Calculations on CsLaMo₂O₈ (P4/nnc, no. 126) with HSE06 yield a theoretical bandgap energy of 5.4 eV.
Calculations on NaGa₅Ti₂O₁₂ (Pbam, no. 55) with r²SCAN yield a ρ of 4.99 g/cc, an energy relative to the most stable decomposition products of -3 meV atom⁻¹ and an E_coh per atom of 5.40 eV atom⁻¹.
Calculations on Sc₅Ga₃O₁₂ (Ia3̄d, no. 230) with HSE06 yield a theoretical lowest direct bandgap of 5.31 eV.
With vdW-DF3-opt2, we obtain for ZnAsS3 (C2/m) a ΔH_f of -0.2 eV atom⁻¹.
With HSE06, we obtain for CaMg₂P₂ (P3̄m1, no. 164) a ΔH_f of -1.1 eV atom⁻¹.
With r²SCAN+rVV10, we obtain for Ba₃BiBr₃ (Pm3̄m, no. 221) a mean atomic volume of 45 Å3/atom.
With r²SCAN+rVV10, we obtain for OsSbTe (P21/c) a net magnetic moment μ of 0.0 μB per atom.
Calculations on AuCu3-type PrSn₃ with PBEsol (remark: 4f moments left out) yield a net magnetic moment μ of 0.0 μB per atom.
Calculations on CsAl3O5 (C2/c) with DD-r²SCANH with spin-orbit coupling yield a theoretical bandgap energy of 8.1 eV.
Calculations on Sc₂Zr₂MoTc₇ (R3m, no. 160) with PBEsol with the coupling to phonons yield a linear specific heat coefficient of 60.68 mJ/(mol K²).
Calculations on NaAlSiO₄ (P2₁/c, no. 14) with r²SCAN+rVV10 (remark: without LO-TO splitting) yield a highest optical phonon frequency at Γ of 1137 1/cm.
With r²SCAN, we obtain for RhPdGa (Pnma) a solar absorptivity of a planar surface of 37 %, a −ε′/ε″ (633 nm) of 0.31, a power reflection coefficient at 633 nm of 63 %, a visible light transmittance of a film 10 nm thick of 22 %, a polarised reflectance contrast ΔR at 633 nm of 7 points and an imaginary part of the interband dielectric function averaged over 800–2500 nm of 47.0.
With linear response in r²SCAN, we obtain for Ti₂InH₂ (I4/mmm, no. 139) a dimensionless e-ph coupling constant of 0.34.
Calculations on copper niobium sulfide (I4̄2m, no. 121) (temperature: 300) with PET-OMAD yield a maximum directional lattice thermal conductivity κ_lat at T = 300 K (BTE with MLIP force constants) of 2.27 W m-1 K-1, a smallest eigenvalue of κ_lat (ML potential, phonon BTE, T = 300 K) of 2.08 W m-1 K-1, a highest-to-lowest directional ratio of lattice thermal conductivity κ_l at 300 K obtained by solving the BTE with a machine learning potential (MLP) of 1.09, a MLIP-BTE average κ_lat at 300 K with no isotope scattering of 2.16 W m-1 K-1, an average phonon broadening relative to mode frequency at 300 K from the BTE with a machine-learning force field of 2.7 % and a Λ at κ_cum/κ_L = 0.5 (MLP-based phonon BTE, 300 K) of 38.5 nm.
Calculations on YPtGe₂ (Immm, no. 71) with r²SCAN yield a mean atomic volume of 19 Å3/atom.
With LDA, we obtain for Re₃BeAlSi₄ (Imm2, no. 44) a TDDFT absorption depth at 30.4 nm of 69.0 nm, a TDDFT absorption depth at 58.4 nm of 11.6 nm, a TD-DFT reflectivity R at λ = 30.4 nm of 0.34 % and a TD-DFT reflectivity R at λ = 58.4 nm of 42.4 %.
With r²SCAN+rVV10, we obtain for Cs₂AgPS₄ (C2, no. 5) a ρ of 3.63 g/cc, an energy relative to the most stable decomposition products of 32 meV atom⁻¹ and an E_coh per atom of 3.47 eV atom⁻¹.
In experiments on Sb2S3 (Pnma), the formation enthalpy is -36 kcal/mol (298 K). Calculations on stibnite (antimony(III) sulfide) with r²SCAN+rVV10 yield a ΔH_f of -0.3 eV atom⁻¹.
With r²SCAN, we obtain for CaRhH3 (Cmcm) a theoretical bandgap energy of 0.0 eV.
In experiments on Li3InP2 (I41/acd), the band gap is 1.99 eV (powder, UV-Vis reflectance). With r²SCAN, we obtain for Li₃InP₂ (I4̄2d, no. 122) a theoretical lowest direct bandgap of 1.80 eV.
With PBEsol, we obtain for SrRu2Sn2 (I4/mmm) (wavelength: 633, thickness: 10) a plasma energy (minimum over polarisation directions) of 2.15 eV, an intermediate principal plasma energy normalized to the largest of 1, a power reflection coefficient at 633 nm of 46 %, a −ε′/ε″ (633 nm) of 0.00, a CIE 1976 lightness (L*) of 74 and a colour coordinate a* of -1.
Calculations on YRhSi₃ (I4mm, no. 107) with PBEsol yield a mean atomic volume of 17 Å3/atom.
With r²SCAN+rVV10, we obtain for K₂Li₂SrP₂ (R3̄m, no. 166) a ρ of 2.32 g/cc and an E_coh per atom of 2.76 eV atom⁻¹.
Calculations on Ga2Al4O9 (P-3c1) with r²SCAN yield a ρ of 4.88 g/cc, an energy relative to the most stable decomposition products of 14 meV atom⁻¹ and an E_coh per atom of 5.91 eV atom⁻¹.